Simulation summary

## CaF2-type CoSi2, -1.6% biaxial strain in the (110) plane
PBE results
density of states within about 0.2 eV of the Fermi level: 0.329 states/eV per atom
mean Fermi velocity: 7.584 10⁵ m/s

## SeMoO6 [P4/mmm], at 2.5 GPa
r2SCAN results
density of states within about 0.2 eV of the Fermi level: 0.308 states/eV per atom

## Cd6S5Se [P3m1], +1.6% biaxial strain in the (10-10) plane
PBEsol results
hole mass (harmonic mean over directions): 0.331 m_e
energy relative to the unstrained cell: 2.969 meV/atom
mean in-plane stress, positive in tension: 1.280 GPa

## L12 TiCo3 [Pm-3m]
PBE results
remark: doubtful
magnetic moment: 0.66 μB/atom

## YGa2AlN4 [P3m1]
PBEsol results
volume: 12.6 Å³/atom

## Ca2SO [P4/mmm]
PBEsol results
lowest optical phonon at the zone centre (negative if imaginary): -157.7 cm⁻¹

## rock-salt TiN [Fm-3m]
revPBE results
bulk modulus: 269 GPa
experimental value: bulk modulus 318 GPa (rock-salt)

## Pd5NiGeSi2 [Amm2]
PET-OMat-S (machine-learned potential) results
remark: without LO-TO splitting
highest zone-center phonon: 362 cm-1

## Ti3V2Si3 [P63/mcm], +1.5% biaxial strain in the (10-10) plane
r2SCAN results
density of states within about 0.4 eV of the Fermi level: 0.633 states/eV per atom
energy relative to the unstrained cell: 5.825 meV/atom
mean in-plane stress, positive in tension: 4.611 GPa

## Rh2AgCu3 [Pm]
PBEsol results
computed band gap: 0.00 eV

## BeBrCl [Pbam], -3% uniaxial strain along [001]
LDA results
hole mass (harmonic mean over directions): 1.840 m_e
energy relative to the unstrained cell: 4.145 meV/atom
uniaxial stress, positive in tension: -1.760 GPa

## Sr6Ru2MnO12 [C2/m]
PBE+U results
lattice constant a: 16.82 Å
lattice constant b: 5.645 Å
lattice constant c: 6.841 Å
β of the conventional cell: 113.5 °

## Ga4N [P-43m]
rev-vdW-DF2 results
volume: 16.8 Å³/atom

## Si3GeSn2 [Cm], -0.75% uniaxial strain along [001]
PBEsol results
longest distance from Sn to its first shell of neighbours: 2.748 Å
mean transverse strain: 0.182 %

## Cu2S [P43212], -0.5% uniaxial strain along [110]
r2SCAN+D3(BJ)-ATM results
volume: 14.3 Å³/atom
experimental value: unstrained Cu2S (P43212): volume 15.02 Å³/atom (diffraction)

## Zr6GaSn [P-6m2]
PET-OMat-S (machine-learned potential) results
formation energy: -0.32 eV/atom

## HfMoN2 [P4/nmm]
revPBE results
density of states within about 0.2 eV of the Fermi level: 0.639 states/eV per atom

## GaAl6N7 [R3m]
PBEsol results
volume: 10.6 Å³/atom

## Ga3N2Sb [P3m1], +0.75% biaxial strain in the (0001) plane
LDA+SOC results
remark: doubtful: the k-mesh, or the interpolation on it, may be too coarse
density of states within about 0.2 eV of the Fermi level: 0.186 states/eV per atom

## ordered Ga0.8In0.2N [R-3m], +1% biaxial strain in the (0001) plane
PBEsol results
volume: 10.2 Å³/atom

## InBN2 [P-4m2], +0.5% uniaxial strain along [110]
HSE06@PBE results
computed band gap: 1.78 eV

## NaCuBr2 [R-3m]
LDA results
computed band gap: 1.33 eV

## ordered Cd0.75Zn0.25S [P-43m], at 6 GPa
LDA results
static dielectric constant: 8.8

## Ga3AsP2 [P3m1]
revPBE results
computed smallest direct gap: 0.842 eV

## ordered Mg0.5Zn0.5O [R-3m], -0.75% biaxial strain in the (0001) plane
PBE results
remark: without LO-TO splitting
highest zone-center phonon: 528 cm-1

## Cr2Te3 [P-31c]
LDA results
density of states within about 0.4 eV of the Fermi level: 0.512 states/eV per atom
spin polarisation near the Fermi level: 41.67 %
largest spin moment on one atom: 2.800 μB
experimental value: ordered moment 2.78 μB (for Cr, the largest of three Cr sites, by neutron scattering, on a single crystal)

## Rh [Fm-3m], at 6 GPa
MEAM (force field) results
volume: 13.4 Å³/atom
experimental value: Rh (Fm-3m) at ambient pressure: volume 13.75 Å³/atom (diffraction)

## Na2Li3CrF8 [R-3m]
PBE+U results
volume: 12.4 Å³/atom

## NaBiTe2 [P3m1]
PET-OMat-S (machine-learned potential) results
volume: 42.0 Å³/atom

## MgPbSn2O6 [P4/mmm]
MACE-MPA-0 (machine-learned potential) results
volume: 13.4 Å³/atom

## Al7InN4P4 [Cm], +2% biaxial strain in the (010) plane
PBE results
energy relative to the unstrained cell: 9.120 meV/atom
mean in-plane stress, positive in tension: 4.689 GPa

## θ-Ga2Cu
PBE results
volume: 17.3 Å³/atom
experimental value: volume 15.59 Å³/atom (diffraction)